Formula & Space group & System & lab value & Functional & Remark & Result \\
\hline
Sb4SSe3Te2 & Cm, No. 8 & free-standing 2D crystal, 1 layer thick & - & r2SCAN+D3(BJ) & doubtful & effective mass of electrons 0.15 m0 \\
Nb4SeSTe6 & - & free-standing 2D crystal & - & PBEsol & - & DOS within ~0.4 eV of E_F 0.734 states/eV per atom; E_mix (reference: Nb2SeTe3 and Nb2STe3 sheets of the same type) -0.124 meV per atom \\
YTi2AlN4 & P-42m, No. 111 & - & - & r2SCAN & - & DOS within ~0.4 eV of E_F 0.455 states/eV per atom \\
ScTaInC & P-6m2, No. 187 & neutral scandium monovacancy, 32-atom cell, chemical potentials of the pure elements & - & PBEsol & - & defect formation energy 4.54 eV \\
Mg2CdCu3O6 & Cm, No. 8 & - & - & PBE & - & DOS within ~0.4 eV of E_F 0.587 states/eV per atom; spin polarization near E_F -43.24 %; maximum atom-resolved spin moment 0.568 Bohr magnetons \\
InLiO & - & (110) slab, around 9 Å in thickness, indices relative to the ordered structure's axes, outermost In exchanged for Ag & - & PBE & - & electron work function 4.28 eV \\
TaWSe4 & - & neutral tungsten monovacancy in a sheet, 36-atom host supercell & - & PBE & - & electron work function 5.30 eV \\
WMoGe2Si2(010) slab & Cmmm, No. 65 & slab thickness = 4.0 Å & - & PET-MAD-S 1.6 (machine-learned potential) & - & surface energy γ 1.65 J/m2 \\
In2Ga2P3As & R3m, No. 160 & lead-for-indium substitution (next to 4 P), substitution level 1/8 & - & PBEsol & - & lattice parameter a 4.059 angstrom; lattice parameter c 39.92 angstrom; average distance from the impurity site to the 4 nearest atoms 2.631 angstrom; relative change in volume per atom 1.595 % \\
barite-type BaSeO4(100) slab & - & slab thickness = 13.7 Å & - & vdW-DF2 & - & IP 5.76 eV \\
Sc2AlInGa2N6 & C2 & - & - & SevenNet-l3i5 (machine-learned potential) & - & cell volume per atom 10.8 A^3/atom \\
Mg2SnSiN4 & Pc & neutral N vacancy (site 1 of 4), 32-atom cell & - & PBE+D3 & - & total magnetization of the cell 1 Bohr magnetons; maximum atom-resolved spin moment 0.361 Bohr magnetons \\
RuNiAl2 & P4/mmm, No. 123 & - & - & PBEsol & - & formation enthalpy -0.68 eV per atom \\
Cu(111) slab & - & slab thickness = 4.2 Å & - & PBE+D3 & - & DOS within ~0.2 eV of E_F 0.353 states/eV per atom \\
LaRhSn & P-62m, No. 189 & - & a = 7.479, c = 4.217 Å (ZrNiAl type, X-ray powder diffraction) & PBEsol & - & lattice parameter a 7.410 angstrom; lattice parameter c 4.211 angstrom; density 8.967 g cm⁻³; average nearest-neighbor distance ⟨d_NN⟩ 2.892 angstrom; mean interatomic distance between tin and its 12 nearest neighbouring atoms 3.149 angstrom \\
AlNbO4 & Pbcn & (010) surface, 11.3 Å film & - & r2SCAN & - & calculated VBM–CBM gap 3.18 eV \\
CuNi2O4 & Fd-3m & neutral Ni vacancy, 28-atom cell, from the pure elements & - & PBEsol & doubtful & defect formation energy 2.99 eV \\
HfNbO4(001) slab & I4_1/a, No. 88 & slab thickness = 10.4 Å & - & r2SCAN & - & surface energy γ 1.27 J/m2 \\
PbSnSe3 & R3m, No. 160 & free-standing 2D crystal, 3-layer slab & - & vdW-DF-cx & doubtful & electron work function 5.84 eV \\
Bi3SbSe6 & - & neutral selenium monovacancy (site 2 of 6) in a sheet, 20-atom host supercell & - & TPSS & doubtful & IP 5.13 eV \\
WO2 & P6_3/mmc, No. 194 & free-standing 2D crystal, 4-layer slab & - & PBE0@PBE & - & E_vac − E_CBM 4.33 eV \\
CSi3 & P3m1, No. 156 & arsenic-for-silicon substitution (site 6 of 6), substitution level 1/24 & - & SCAN & - & DOS within ~0.4 eV of E_F 0.164 states/eV per atom \\
beta-HfNI & - & - & - & r2SCAN+rVV10 & - & calculated maximum gap around the Fermi energy 1.202 eV; calculated highest occupied to lowest unoccupied eigenvalue gap 1.202 eV \\
GaAl5N6 & P31m, No. 157 & - & - & PET-MAD-S 1.6 (machine-learned potential) & - & cell volume per atom 10.6 A^3/atom \\
In3AlGa2P2As4 & C222, No. 21 & - & - & MACE-MPA-0 (machine-learned potential) & - & longitudinal acoustic velocity (polycrystalline average) 4.599 km s⁻¹; polycrystalline transverse sound velocity 2.420 km s⁻¹; Θ_D (elastic) 273.4 K \\
TaNb4N5 & P-6m2 & - & - & PET-OMAD-S (machine-learned potential) & - & Voigt–Reuss–Hill shear modulus 189.7 GPa; Young's modulus (Voigt–Reuss–Hill average) 470.0 GPa; C11 524.5 GPa; C12 175.1 GPa; C13 157.7 GPa; C33 685.6 GPa \\
Cd4SeSTe2 & Pm, No. 6 & - & - & Stillinger-Weber (force field) & - & excess enthalpy over a mechanical mixture of P3m1 Cd2SeTe and P3m1 Cd2STe 0.190 meV per atom \\
cubic Sc2O3 & Ia-3, No. 206 & neutral oxygen monovacancy, 40-site supercell, μ_Sc at the Sc-rich limit & - & PBEsol & - & defect formation energy 0.52 eV \\
Al2NP & R3m, No. 160 & neutral aluminum monovacancy (3-fold site), 28-atom cell, chemical potentials of the pure elements & - & vdW-DF-C09 & doubtful: it includes the strain energy of another functional's geometry & defect formation energy 3.15 eV \\
Ag4SeTe(010) slab & Pc, No. 7 & slab thickness = 4.3 Å & - & r2SCAN & - & average nearest-neighbor distance ⟨d_NN⟩ 2.552 angstrom; distance between the top and bottom atomic planes of the slab 5.468 angstrom; shortest interatomic distance d_min 2.464 angstrom \\
rock-salt ScN(001) slab & Fm-3m, No. 225 & slab thickness = 9.0 Å & bulk ScN (rock-salt, Fm-3m): smallest direct gap 2.1 eV & PBE & doubtful: the gap is so narrow that the bands may be crossed or inverted & calculated minimum vertical band gap 0.101 eV \\
beta-NbNO & - & chlorine-for-oxygen substitution, substitution level 1/8 & NbNO (P21/c): band gap 2.1 eV (film) & LDA & - & calculated maximum gap around the Fermi energy 1.502 eV; calculated highest occupied to lowest unoccupied eigenvalue gap 0.000 eV \\